crystal & symmetry & case & method & remark & result & experiment \\
\hline
AuCs$_{5}$O$_{2}$S & P4/mmm & - & DD-r2SCANH & - & computed smallest direct gap 3.589 eV & - \\
CdMgO$_{2}$ & R3m & at 8 GPa & SOGGA & - & volume 13 Å³ per atom & - \\
NbMoSi2C4 & P3m1 & at 4 GPa & r2SCAN & - & density of states within about 0.2 eV of the Fermi level 0.436 states/eV per atom & - \\
AgNCO & Cmcm & +2% biaxial strain in the (100) plane & r2SCAN+D3(BJ) & doubtful & lattice constant a 3.509 Å; shortest distance from O to its first shell of neighbours 1.228 Å; longest distance from O to its first shell of neighbours 1.228 Å & AgNCO (Cmcm): a = 3.88, b = 10.752, c = 5.804 Å (crystal structure redetermination, on the paper's own axes) \\
Ni$_{2}$MnO$_{6}$ & P$\bar{3}$1m & - & rVV10 & - & volume 10 Å³ per atom & - \\
TlCd$_{2}$AgSe$_{4}$ & I$\bar{4}$2m & - & PET-OMAD-S (machine-learned potential) & - & elastic constant C44 22.68 GPa; Poisson's ratio (Hill average) 0.357; longitudinal speed of sound in a polycrystal 3.341 km/s; transverse speed of sound in a polycrystal 1.574 km/s; elastic Debye temperature 173.2 K & - \\
La3Zn2Al & P4/mmm & - & HSE03 & - & density of states within about 0.2 eV of the Fermi level 0.933 states/eV per atom & - \\
MnHf$_{2}$ & I4/mmm & - & mBEEF & - & volume 17 Å³ per atom & - \\